| Compound | Symmetry | Theory | Result | measured |
|---|---|---|---|---|
| zirconium tungsten nitride Zr2WN3 | Immm | r2SCAN meta-GGA | theoretical density 9.960 g cm⁻³; ⟨dNN⟩ 2.223 Å; a 3.158 Å; unit-cell parameter b 4.506 Å; lattice parameter c 9.568 Å; average nearest-neighbor distance at the 6-coordinate W site 2.247 Å | - |
| MgScIrPt intermetallic | F-43m | r2SCAN meta-GGA | theoretical density 11.80 g cm⁻³; ⟨dNN⟩ 2.753 Å; a 6.358 Å; average nearest-neighbor distance at the 8-coordinate Pt site 2.753 Å | - |
| GeSn2Se6 | C2/m | r²SCAN+rVV10 | theoretical density 5.710 g cm⁻³; ⟨dNN⟩ 2.633 Å; a 14.05 Å; unit-cell parameter b 3.752 Å; lattice parameter c 9.012 Å; lattice angle β of the conventional cell 106.3 degrees | - |
| cadmium magnesium telluride CdMgTe2 | Pmm2 | r2SCAN meta-GGA | theoretical density 4.715 g cm⁻³; ⟨dNN⟩ 2.812 Å; a 4.610 Å; unit-cell parameter b 4.610 Å; lattice parameter c 19.48 Å; average nearest-neighbor distance at the 4-coordinate Mg site 2.800 Å | - |
| Zr4S2Se5Te | P3m1 | r²SCAN+rVV10 | theoretical density 5.152 g cm⁻³; ⟨dNN⟩ 2.667 Å; a 3.780 Å; lattice parameter c 24.78 Å; average nearest-neighbor distance at the 6-coordinate Zr site 2.687 Å | - |
| PtAl3 | P-3m1 | r2SCAN meta-GGA | theoretical density 7.367 g cm⁻³; ⟨dNN⟩ 2.651 Å; a 2.922 Å; lattice parameter c 8.413 Å; average nearest-neighbor distance at the 12-coordinate Pt site 2.764 Å | - |
| TiNbPt6 intermetallic | P4/mmm | r2SCAN meta-GGA | theoretical density 17.69 g cm⁻³; ⟨dNN⟩ 2.784 Å; a 3.947 Å; lattice parameter c 7.903 Å; average nearest-neighbor distance at the 12-coordinate Pt site 2.792 Å | - |
| CaAuBi intermetallic | P63mc | DFT (PBEsol) | theoretical density 9.719 g cm⁻³; ⟨dNN⟩ 2.938 Å; a 4.776 Å; lattice parameter c 7.717 Å; average nearest-neighbor distance at the 10-coordinate Bi site 3.189 Å | - |
| Al3Ga5P5As3 | P3m1 | r2SCAN meta-GGA | theoretical density 3.951 g cm⁻³; ⟨dNN⟩ 2.386 Å; a 3.905 Å; lattice parameter c 25.75 Å; average nearest-neighbor distance at the 4-coordinate Ga site 2.396 Å | - |
| Ca4AsTe2Cl | I4/mmm | r2SCAN meta-GGA | theoretical density 3.648 g cm⁻³; ⟨dNN⟩ 2.985 Å; a 6.120 Å; lattice parameter c 12.78 Å; average nearest-neighbor distance at the 6-coordinate As site 2.989 Å | - |
| calcium pyrophosphate | C2/m | HSE06 hybrid DFT | theoretical density 2.920 g cm⁻³; ⟨dNN⟩ 1.669 Å; a 6.876 Å; unit-cell parameter b 9.156 Å; lattice parameter c 4.674 Å; lattice angle β of the conventional cell 100.8 degrees | Ca2P2O7 (phase not stated): density 3.09 g/cm³ (288 to 298 K) |
| yttrium hafnium niobium silicide Y2HfNbSi2 | P-4m2 | r2SCAN meta-GGA | theoretical density 6.457 g cm⁻³; ⟨dNN⟩ 2.867 Å; a 4.101 Å; lattice parameter c 7.729 Å; average nearest-neighbor distance at the 8-coordinate Hf site 2.849 Å | - |
| Mg2STe | I-42d | r2SCAN meta-GGA | theoretical density 3.135 g cm⁻³; ⟨dNN⟩ 2.549 Å; a 6.066 Å; lattice parameter c 11.99 Å; minimum distance from Mg to any other atom 2.473 Å | - |
| La2YCd intermetallic | P4/mmm | r2SCAN meta-GGA | theoretical density 6.339 g cm⁻³; ⟨dNN⟩ 3.498 Å; a 4.947 Å; lattice parameter c 5.128 Å; average nearest-neighbor distance at the 12-coordinate Cd site 3.541 Å | - |
| hafnium zirconium molybdenum nitride HfZr2MoN4 | Pmmm | DFT (PBEsol) | theoretical density 9.490 g cm⁻³; ⟨dNN⟩ 2.217 Å; a 3.154 Å; unit-cell parameter b 4.494 Å; lattice parameter c 6.333 Å; average nearest-neighbor distance at the 6-coordinate Mo site 2.250 Å | - |
| strontium triarsenide | C2/m | r2SCAN meta-GGA | theoretical density 4.991 g cm⁻³; ⟨dNN⟩ 2.621 Å; a 11.82 Å; unit-cell parameter b 7.904 Å; lattice parameter c 4.843 Å; lattice angle β of the conventional cell 113.3 degrees | a = 9.605, b = 7.665, c = 5.873 Å (X-ray diffraction, on the paper's own axes) |
| Sc6As2PSb3 | C2/m | DFT (PBEsol) | theoretical density 5.208 g cm⁻³; ⟨dNN⟩ 2.724 Å; a 6.766 Å; unit-cell parameter b 11.71 Å; lattice parameter c 6.939 Å; lattice angle β of the conventional cell 109.0 degrees | - |
| HfTa3CN3 | Pm-3m | r2SCAN meta-GGA | theoretical density 14.67 g cm⁻³; ⟨dNN⟩ 2.222 Å; a 4.444 Å; average nearest-neighbor distance at the 6-coordinate Ta site 2.222 Å | - |
| Ca2InNi2 intermetallic | Immm | r2SCAN meta-GGA | theoretical density 4.980 g cm⁻³; ⟨dNN⟩ 2.696 Å; a 4.224 Å; unit-cell parameter b 5.553 Å; lattice parameter c 8.882 Å; average nearest-neighbor distance at the 4-coordinate In site 2.633 Å | - |
| zirconium copper silicide ZrCuSi2 | P4/nmm | r2SCAN meta-GGA | theoretical density 5.662 g cm⁻³; ⟨dNN⟩ 2.534 Å; a 3.686 Å; lattice parameter c 9.105 Å; average nearest-neighbor distance at the 12-coordinate Zr site 2.872 Å | - |
| zirconium niobium nitride ZrNb3N4 | Pm-3m | r2SCAN meta-GGA | theoretical density 8.002 g cm⁻³; ⟨dNN⟩ 2.227 Å; a 4.455 Å; average bond length from Zr to its 6 closest atoms 2.227 Å; average bond length from Nb to its 6 closest atoms 2.227 Å | - |
| lithium silver chloride Li2AgCl3 | Immm | HSE06 hybrid DFT | theoretical density 3.236 g cm⁻³; ⟨dNN⟩ 2.460 Å; a 3.682 Å; unit-cell parameter b 5.145 Å; average nearest-neighbor distance at the 8-coordinate Ag site 3.050 Å | - |
| Sc2Te3 | C2/c | r2SCAN meta-GGA | theoretical density 5.181 g cm⁻³; ⟨dNN⟩ 2.899 Å; a 7.252 Å; unit-cell parameter b 12.43 Å; lattice parameter c 7.136 Å; lattice angle β of the conventional cell 109.6 degrees | Sc2Te3 (phase not stated): density 5.29 g/cm³ |
| HfLiNi intermetallic | I4mm | r2SCAN meta-GGA | theoretical density 8.953 g cm⁻³; ⟨dNN⟩ 2.589 Å; a 3.278 Å; lattice parameter c 8.427 Å; average nearest-neighbor distance at the 10-coordinate Li site 2.752 Å | - |
| PdCoSrBaN | Imma | r2SCAN meta-GGA | theoretical density 6.241 g cm⁻³; ⟨dNN⟩ 2.465 Å; a 6.975 Å; unit-cell parameter b 7.826 Å; lattice parameter c 7.883 Å; average bond length from Sr to its 2 closest atoms 2.715 Å | - |
| half-Heusler PdZrGe | - | DFT (PBEsol) | theoretical density 7.937 g cm⁻³; ⟨dNN⟩ 2.638 Å; a 6.093 Å; average nearest-neighbor distance at the 4-coordinate Zr site 2.638 Å | - |
| MgCdS2 | R-3m | HSE06 hybrid DFT | theoretical density 3.405 g cm⁻³; ⟨dNN⟩ 2.391 Å; a 3.971 Å; lattice parameter c 21.52 Å; average nearest-neighbor distance at the 2-coordinate Cd site 2.313 Å | - |
| Sc2GaAl3 intermetallic | R-3m | r2SCAN meta-GGA | theoretical density 3.763 g cm⁻³; ⟨dNN⟩ 2.806 Å; a 5.323 Å; lattice parameter c 12.98 Å; average nearest-neighbor distance at the 16-coordinate Sc site 3.151 Å | - |
| tungsten vanadium titanium carbide WVTiC3 | P-6 | r2SCAN meta-GGA | theoretical density 8.637 g cm⁻³; ⟨dNN⟩ 2.168 Å; a 5.069 Å; lattice parameter c 2.753 Å; average nearest-neighbor distance at the 6-coordinate V site 2.156 Å | - |
| Ag2PSe4 | I-42m | r2SCAN meta-GGA | theoretical density 4.870 g cm⁻³; ⟨dNN⟩ 2.327 Å; a 6.661 Å; lattice parameter c 8.648 Å; average nearest-neighbor distance at the 4-coordinate Ag site 2.623 Å | - |
| PdB | Cmcm | r2SCAN meta-GGA | theoretical density 9.318 g cm⁻³; ⟨dNN⟩ 2.016 Å; a 3.467 Å; unit-cell parameter b 7.701 Å; lattice parameter c 3.130 Å; average nearest-neighbor distance at the 7-coordinate Pd site 2.404 Å | - |
| potassium thallium zinc fluoride KTlZn2F6 | Fm-3m | r2SCAN meta-GGA | theoretical density 5.929 g cm⁻³; ⟨dNN⟩ 2.214 Å; a 8.178 Å; average bond length from K to its 12 closest atoms 2.891 Å; average bond length from Tl to its 12 closest atoms 2.891 Å | - |